Calculated properties

Within LC-ωPBE, Cu2Ga2SO3 [Cm] is found to have a theoretical energy band gap of 6.54 eV.
Hg<sub>2</sub>Zn<sub>4</sub>Se<sub>4</sub>TeS [Cm, monoclinic] was studied in DFT-HSE06, where its theoretical energy band gap equals 0.70 eV.
AgCuCl6 [R-3] was studied in DFT-PBEsol, where its theoretical energy band gap equals 0.00 eV.
Within MS0, SnIr<sub>2</sub>Ti [I4/mmm, tetragonal] is found to have a theoretical energy band gap of 0.00 eV.
Pb2GeSe2Te [P3m1] was studied in DFT-HSE06, where its theoretical energy band gap equals 0.99 eV.
Within LDA (VWN), NiVC [P-62m, hexagonal] is found to have a theoretical energy band gap of 0.00 eV.
ordered Ba<sub>0.5</sub>Sr<sub>0.5</sub>SO<sub>4</sub> [R-3, rhombohedral] was studied in MS-PBEl, where its theoretical energy band gap equals 6.50 eV.
C49 HfGe<sub>2</sub> ((010)-plane biaxial strain: -1.5%) was studied in vdW-DF3-opt1, where its theoretical energy band gap equals 0.00 eV. In experiments on unstrained HfGe2 (Cmcm), the band gap is 0 eV (a metal, no gap).
CuNaC<sub>2</sub> [P4/mmm, tetragonal] (+0.5% strain applied along the [100] axis) was studied in evGW0@r2SCAN, where its theoretical energy band gap equals 2.25 eV.
Within r2SCAN+SOC, MgZnAl [Imma] is found to have a theoretical energy band gap of 0.00 eV.
Within SCAN, MgTe [P4<sub>2</sub>/mnm, tetragonal] is found to have a theoretical energy band gap of 3.01 eV. Experimentally, MgTe (phase not stated) has a band gap of 3.5 eV (approximate value).
Within HISS+SOC, TiWNbC<sub>3</sub> [P3m1, trigonal] (using the NbWSiC<sub>3</sub> cell parameters) is found to have a theoretical energy band gap of 0.00 eV.
ordered Rb<sub>0.8</sub>Li<sub>0.2</sub>I [R-3m, rhombohedral] was studied in DFT-r2SCAN, where its theoretical energy band gap equals 4.27 eV.
Within PBEsol+U, ordered CaZn<sub>2</sub>S<sub>2.5</sub>Se<sub>0.5</sub> [P3m1, trigonal] is found to have a theoretical energy band gap of 1.41 eV.
Within DFT-HSE06, wurtz-stannite Cu<sub>2</sub>MgSiS<sub>4</sub> (-3.6% (010) biaxial strain, out-of-plane dimension fixed) is found to have a theoretical energy band gap of 3.26 eV. Measurements on unstrained Cu2MgSiS4 (Pmn21) find a band gap of 3.2 eV (powder, UV/Vis/NIR diffuse reflectance).
KLiNb2O6 [R3] was studied in DFT-HSE06 (remark: doubtful), where its theoretical energy band gap equals 4.11 eV.
Al<sub>2</sub>Ru<sub>3</sub>Ta [P4/mmm, tetragonal] was studied in HISS, where its theoretical energy band gap equals 0.00 eV.
YCd<sub>2</sub>SbO<sub>6</sub> [R3, rhombohedral] (using the Cd<sub>2</sub>YBiO<sub>6</sub> cell parameters) was studied in QSGW, where its theoretical energy band gap equals 4.19 eV.
Within HISS, Nb<sub>2</sub>W [P-1, triclinic] is found to have a theoretical energy band gap of 0.00 eV.
Within DFT-HSE06, In<sub>4</sub>NAs<sub>3</sub> [R3m, rhombohedral] ((0001)-plane biaxial strain: -0.8%) is found to have a theoretical energy band gap of 0.00 eV.
Within evGW0@r2SCAN, delta-GaSe (-1% strain applied along the [11-20] axis) is found to have a theoretical energy band gap of 1.94 eV. Measurements on GaSe (P63mc) find a band gap of 3.5 eV (film, 1 layer, 77 K, scanning tunnelling spectroscopy).
Cd3Hg2S5 [R3m] (-3% uniaxial strain along [0001]) was studied in DFT-HSE06, where its theoretical energy band gap equals 1.15 eV.
Within DD-PBE0, Cs4KF5 [I4] is found to have a theoretical energy band gap of 10.17 eV.
Within MS2, body-centered cubic Rb is found to have a theoretical energy band gap of 0.00 eV. Measurements on it find a band gap of 0 eV (a metal, no gap).